Zr$_{2}$CS MAX phase
functional: SevenNet-0 (machine-learned potential)
V/N: 15.6 Å^3/atom
experiment: volume 15.12 Å³/atom (diffraction)

Pb$_{2}$HfTiO$_{6}$ in P4/mmm
functional: SevenNet-l3i5 (machine-learned potential)
V/N: 13.5 Å^3/atom

ScTaAs2I2 in Pm, No. 6, P = 1 GPa
functional: LDA
V/N: 25.2 Å^3/atom

Si$_{7}$Ge$_{3}$Sn$_{4}$ in R3m
functional: PET-OMAD-S (machine-learned potential)
V/N: 24.2 Å^3/atom

anatase TiO$_{2}$ in I4$_{1}$/amd, +0.5% uniaxial strain along [110]
functional: Buckingham (force field)
V/N: 11.3 Å^3/atom
experiment: unstrained TiO2 (I41/amd): volume 11.36 Å³/atom (diffraction)

GaAl$_{5}$As$_{6}$ in Pmm2, -1% uniaxial strain along [010]
functional: GFN1-xTB (tight binding)
V/N: 22.0 Å^3/atom

LiBS$_{2}$ in R3m
functional: PBE
V/N: 15.4 Å^3/atom

TaNb$_{3}$N$_{4}$ in C2/m, at 10 GPa
functional: r2SCAN
V/N: 10.5 Å^3/atom

rutile GeO$_{2}$, -0.8% biaxial strain in the (001) plane
functional: LDA
V/N: 9.0 Å^3/atom
experiment: unstrained GeO2 (P42/mnm): volume 9.26 Å³/atom (diffraction)

Li$_{2}$BiNbO$_{6}$ in P4/m
functional: PBEsol
V/N: 12.0 Å^3/atom

YScN2 in R-3m
functional: PET-MAD-S 1.6 (machine-learned potential)
V/N: 13.0 Å^3/atom

In$_{2}$GaN$_{3}$ in Cc
functional: PBE
V/N: 14.5 Å^3/atom

Cu$_{2}$NiSn in Cmcm
functional: PBE
V/N: 14.0 Å^3/atom
experiment: Cu2NiSn (Fm-3m): volume 13.26 Å³/atom (diffraction)

normal spinel Mg$_{2}$SnO$_{4}$ in Fd$\bar{3}$m, at 2.5 GPa
functional: LDA
V/N: 10.8 Å^3/atom

Al$_{2}$PAs in R3m
functional: PBEsol
V/N: 21.6 Å^3/atom

Cu2CdSnO4 in P-3m1, -3% uniaxial strain along [1-100]
functional: SevenNet-l3i5 (machine-learned potential)
V/N: 15.0 Å^3/atom

AuInSeTe in P3m1, at 6 GPa
functional: PBE+D3
V/N: 27.8 Å^3/atom

Cd$_{2}$SSe in P3m1, +1% uniaxial strain along [0001]
functional: LDA
V/N: 25.7 Å^3/atom

Pb4STe3 in Pm
functional: optB88-vdW
V/N: 35.0 Å^3/atom

theta-Al2Cu in I4/mcm, +3% biaxial strain in the (001) plane
functional: PBEsol
V/N: 15.2 Å^3/atom
experiment: unstrained Al2Cu (I4/mcm): volume 14.96 Å³/atom (diffraction)

SnGe7 in Cm, -1% biaxial strain in the (001) plane
functional: GFN1-xTB (tight binding)
V/N: 24.9 Å^3/atom

FePt in Pm$\bar{3}$m
functional: r2SCAN
remark: not the ground state
V/N: 14.2 Å^3/atom
experiment: FePt (P4/mmm): volume 13.70 Å³/atom (diffraction)

Ir2CoNi5Si8 in Pm
functional: PET-OMat-S (machine-learned potential)
V/N: 12.8 Å^3/atom

B$_{3}$AlN$_{2}$As$_{2}$ in P3m1
functional: LDA
V/N: 10.7 Å^3/atom

Pt$_{2}$P in Fm$\bar{3}$m
functional: PET-OMat-S (machine-learned potential)
V/N: 15.9 Å^3/atom

Hf$_{2}$GeSiTe$_{2}$ in P$\bar{4}$m2, +2% biaxial strain in the (001) plane
functional: PET-MAD-S 1.6 (machine-learned potential)
remark: doubtful: it relaxed to a cell whose proportions differ from the given one's by over 8%
V/N: 23.4 Å^3/atom

Ba$_{2}$YNbO$_{6}$ in P4/mmm
functional: SevenNet-l3i5 (machine-learned potential)
V/N: 15.8 Å^3/atom
experiment: Ba2YNbO6 (Fm-3m): volume 14.99 Å³/atom (diffraction)

Mg5ZnO6 in C2/m, -1% biaxial strain in the (001) plane
functional: PBE
V/N: 9.5 Å^3/atom

Ti$_{3}$GeO$_{8}$ in Cm
functional: optB88-vdW
V/N: 12.0 Å^3/atom

BaSrGa$_{8}$ in C2/m, -2% uniaxial strain along [100]
functional: PET-MAD-S 1.6 (machine-learned potential)
V/N: 21.4 Å^3/atom

InAl$_{2}$N$_{2}$As in I$\bar{4}$m2
functional: LDA
V/N: 15.2 Å^3/atom

bct In
functional: r2SCAN
V/N: 26.4 Å^3/atom
experiment: volume 26.02 Å³/atom (diffraction)